| Compound | Symmetry | System | lab value | Theory | Remark | top zone-centre optical mode [cm^-1] |
|---|---|---|---|---|---|---|
| monoclinic InSe | C2/m | - | InSe (γ (3R), R3m): highest zone-centre phonon = 225 cm⁻¹ (single crystal, A1 nonpolar mode, Raman scattering) | DFT-LDA | without LO-TO splitting | 218 |
| MgW | Cmmm | +0.75% equibiaxial strain in (001) | - | PET-OMAD-S (machine-learned potential) | without LO-TO splitting | 286 |
| anhydrous lithium hydroxide | P4/nmm | uniaxial [110] strain of -2.4%, laterally clamped | unstrained LiOH (P4/nmm): highest zone-centre phonon = 3678 cm⁻¹ (powder, infrared absorption) | PBEsol+D3(BJ)-ATM | without LO-TO splitting | 3736 |
| rutile tin(IV) oxide | P42/mnm | +1% equibiaxial strain in (110) | unstrained SnO2 (rutile, P42/mnm): highest zone-centre phonon = 779.2 cm⁻¹ (powder, Raman) | GGA-PBEsol | without LO-TO splitting | 721 |
| 2H-Si0.5Ge0.5 | - | -1.6% equibiaxial strain in (0001) | Si0.5Ge0.5 (diamond-type random alloy, Fd-3m): highest zone-centre phonon = 490 cm⁻¹ (film, 300 K, Raman scattering) | Tersoff (force field) | without LO-TO splitting | 464 |
| CsLiMoS4 | F-43m | - | - | PET-MAD-S 1.6 (machine-learned potential) | without LO-TO splitting | 505 |
| dipotassium tetrachloroplatinate | P4/mmm | - | highest zone-centre phonon = 333 cm⁻¹ (vibrational spectroscopy) | GGA-PBEsol | without LO-TO splitting | 335 |
| Ba2ZrPbO6 | P4/mmm | -1.2% equibiaxial strain in (001) | - | GGA-PBEsol | without LO-TO splitting | 679 |
| GePbCSn | Pmm2 | - | - | PET-OMat-S (machine-learned potential) | without LO-TO splitting | 498 |
| ZrPtSi2 | Pmn21 | - | - | PET-OMat-S (machine-learned potential) | without LO-TO splitting | 354 |
| rock-salt hafnium(III) nitride | - | -1.6% equibiaxial strain in (001) | - | GGA-PBE | without LO-TO splitting | 534 |
| FeCo2Ni | P4/mmm | - | - | EAM (force field) | without LO-TO splitting | 310 |
| IrCo3Si4 | R3 | -2% equibiaxial strain in (0001) | - | MACE-MPA-0 (machine-learned potential) | without LO-TO splitting | 428 |
| YLaAl2O6 | P-3m1 | - | - | SevenNet-l3i5 (machine-learned potential) | without LO-TO splitting | 812 |
| Ge3Si | P3m1 | -1.5% biaxial strain in the (0001) plane | - | GGA-PBEsol | without LO-TO splitting | 409 |
| vanadium(IV) sulfide | - | two-dimensional (2D) nanosheet | - | WC | without LO-TO splitting | 420 |
| RuCoPt2Si8 | P4mm | - | - | MACE-MPA-0 (machine-learned potential) | without LO-TO splitting | 349 |
| hcp iridium | - | - | - | MACE-MPA-0 (machine-learned potential) | without LO-TO splitting | 178 |
| Li2Fe2CS | P4mm | - | - | MACE-MPA-0 (machine-learned potential) | without LO-TO splitting | 556 |
| Ga5YN6 | P3m1 | - | - | PET-OMAD-S+D3(BJ) (machine-learned potential) | without LO-TO splitting | 752 |
| BiSb7 | R3m | - | - | MACE-MPA-0 (machine-learned potential) | without LO-TO splitting | 158 |
| WCu | P4/mmm | -3% biaxial strain in the (001) plane, other dimensions held | - | PET-OMAD-S (machine-learned potential) | without LO-TO splitting | 264 |
| hcp palladium | - | +1% equibiaxial strain in (10-10) | - | r2SCAN meta-GGA | without LO-TO splitting | 204 |
| InAl2Sb3 | P3m1 | at 3 GPa | - | GGA-PBEsol | without LO-TO splitting | 336 |